Simulation summary

Na₂GeN₂ (No. 139), -1.5% biaxial strain in the (100) plane; GGA-PBEsol; volume: 15.8 Å³ per atom
K2Li2SeTe (P4mm), +1.2% uniaxial strain along [110]; HSE06; volume: 27.4 Å³ per atom
Co₂HfSi₂ (No. 139), at 4 GPa; WC; density of states within about 0.2 eV of the Fermi level: 0.486 states/eV per atom
ordered Pd₂In₀.₅Ga₀.₅Al₂ (No. 12), at 3 GPa; HISS; volume: 16.3 Å³ per atom
GaBNP (No. 156); HSE06; density of states within about 0.2 eV of the Fermi level: 0.063 states/eV per atom
K₂AgLiTeSe (No. 24); HSE06 (remark: doubtful); hole mass (harmonic mean over directions): 0.527 m_e
BaLa₂S₄ (No. 227); GGA-PBEsol; mean electronic relative permittivity: 5.012; long-wavelength refractive index (mean over directions): 2.239; birefringence (extraordinary less ordinary index): 0.000
NbRh₂Al₃ (No. 123), +1% biaxial strain in the (001) plane; r²SCAN; volume: 14.5 Å³ per atom
ordered Mg₀.₅Cd₀.₅Se (No. 115); HSE06; theoretical band gap: 2.49 eV
FeOCl-type ZrNBr; MN12-SX; theoretical smallest direct gap: 3.190 eV
MgO (P42/mnm); r²SCAN; volume: 12.3 Å³ per atom [measured: MgO (Fm-3m): volume = 9.35 Å³/atom (300 K, diffraction)]
ordered LaZn₀.₅Cd₀.₅ (No. 25); r²SCAN; energy of formation: -0.33 eV per atom
AgNb2B6 (P6/mmm); GGA-PBEsol; bulk modulus: 258 GPa
Sc₂IrGa (No. 225); LAK; density of states within about 0.2 eV of the Fermi level: 0.410 states/eV per atom; mean Fermi velocity: 5.162 10⁵ m/s
AgSbSn (No. 38); GGA-PBEsol; energy of formation: 0.06 eV per atom
ordered Cs₀.₅Rb₁.₅Te₀.₂₅Se₀.₇₅ (No. 42); r²SCAN; volume: 47.4 Å³ per atom
Ti₆IrPd (No. 139); r²SCAN; lattice constant a: 4.378 Å; lattice constant c: 13.35 Å; density: 7.604 g/cm³; mean distance to the nearest neighbour: 2.724 Å
BaHfBi2 (R-3m), +2% biaxial strain in the (0001) plane; HSE06; density of states within about 0.2 eV of the Fermi level: 0.145 states/eV per atom; energy relative to the unstrained cell: 6.300 meV/atom; mean in-plane stress, positive in tension: 1.435 GPa
ordered Mg₀.₅Zn₀.₅Se (No. 115); WC; volume: 25.0 Å³ per atom
CdHg2MgTe4 (I-4); LDA; volume: 32.4 Å³ per atom
CsRb2BiF6 (R3), +1% biaxial strain in the (0001) plane, other dimensions held; r²SCAN; energy relative to the unstrained cell: 1.039 meV/atom; mean in-plane stress, positive in tension: 0.697 GPa
AlB₂P₃ (No. 156), at 8 GPa; LDA; theoretical band gap: 0.00 eV
SrCaMgGa (F-43m); HSEsol; volume: 28.8 Å³ per atom
ZnIn₄N₄S (No. 160), +2% biaxial strain in the (0001) plane; r²SCAN+SOC; volume: 16.7 Å³ per atom
Pb₂Si₃ (No. 166), on the lattice of Sn2Si3; r²SCAN; density of states within about 0.2 eV of the Fermi level: 0.051 states/eV per atom
Mg2AgZn3 (R-3m); rSCAN; density of states within about 0.4 eV of the Fermi level: 0.241 states/eV per atom
CaZnCuGe2 (I-4m2); LDA; energy of formation: -0.43 eV per atom
BTe (P-3m1); evGW0@r²SCAN; theoretical band gap: 2.46 eV
CuO (P42/mmc), +3% biaxial strain in the (100) plane; HSE06 (remark: without LO-TO splitting); top optical phonon: 505 cm⁻¹ [measured: unstrained CuO (monoclinic tenorite, C2/c): highest zone-centre phonon = 633.5 cm⁻¹ (powder, in situ Raman)]
TiPtSe₃Te (No. 156); HSE06+D3(BJ); volume: 21.3 Å³ per atom
Rb2ZnCl4 (I4/mmm), on the lattice of Rb2CdCl4; r²SCAN (remark: without LO-TO splitting); top optical phonon: 239 cm⁻¹
rock-salt ZnTe (Fm-3m); GGA-PBEsol; energy of formation: -0.16 eV per atom [measured: ZnTe (F-43m): formation enthalpy = -120 kJ/mol, or -0.61 eV/atom (298 K, thermochemical tables)]